According to r2SCAN, Mn23B6 (space group Fm-3m) has a volume of 11.2 Å³ per atom.
At the HSE06 level, Li2SrSiS4 (space group I-42m) shows a volume of 20.4 Å³ per atom.
According to r2SCAN, CuPt-ordered GaAlAs2 has a volume of 22.8 Å³ per atom.
At the HSEsol level, NiAs-type BeSe shows a volume of 14.4 Å³ per atom.
According to r2SCAN, Zr54Cu (space group C2/m) (no spin) has a volume of 23.3 Å³ per atom.
According to r²SCANh, Cd15Be8RuO24 (space group P1) has a volume of 11.9 Å³ per atom.
According to r²SCAN+rVV10, CsLaCdS3 (space group Cmcm) has a volume of 30.5 Å³ per atom.
Experiment gives FeSi2 (Cmce) a volume of 12.54 Å³/atom (diffraction). At the r2SCAN level, FeSi2 (space group Cmce) shows a volume of 12.2 Å³ per atom.
As measured, LiNbO3 (R-3c) has a volume of 10.29 Å³/atom (diffraction). According to r²SCAN+rVV10, paraelectric LiNbO3 (space group R-3c) has a volume of 10.6 Å³ per atom.
Measurements on Ba3Si2As4 (C2/c) find a volume of 30.00 Å³/atom (diffraction). According to HSE06, Ba3Si2As4 (space group C2/c) has a volume of 30.6 Å³ per atom.
According to r²SCAN+rVV10, Ag2InTe3 (space group Imm2) has a volume of 32.3 Å³ per atom.
According to r2SCAN, Y3Mg2Os (space group P4/mmm) has a volume of 25.4 Å³ per atom.
At the r²SCANh level, Ag8Rh7AsS16 (space group Cm) shows a volume of 19.5 Å³ per atom.
According to r2SCAN, HfB (space group Cmcm) has a volume of 12.9 Å³ per atom.
At the optB86b-vdW level, stannite-type Cu2CdSiTe4 shows a volume of 28.1 Å³ per atom.
According to HSE06+D3, CdTeI (space group C2/m) has a volume of 34.9 Å³ per atom.
According to r²SCAN+rVV10, NiIn15Se16S8 (space group Cm) has a volume of 32.2 Å³ per atom.
At the HSE06 level, scheelite-type BaWO4 (space group I41/a) shows a volume of 17.0 Å³ per atom.
At the r2SCAN level, WRu3 (space group P-6m2) shows a volume of 14.1 Å³ per atom.
According to HSE06, PbTi2O6 (space group C2/m) has a volume of 11.9 Å³ per atom.
According to r2SCAN, Sr4Nb5O15 (space group C2/c) has a volume of 13.4 Å³ per atom.
According to r2SCAN, Mg5Ir3O12 (space group P-62m) has a volume of 10.4 Å³ per atom.
According to r2SCAN, CoV2Se4 (space group C2/m) has a volume of 18.9 Å³ per atom.
According to r²SCAN+rVV10, MgBeSn2As4 (space group I-42m) has a volume of 24.5 Å³ per atom.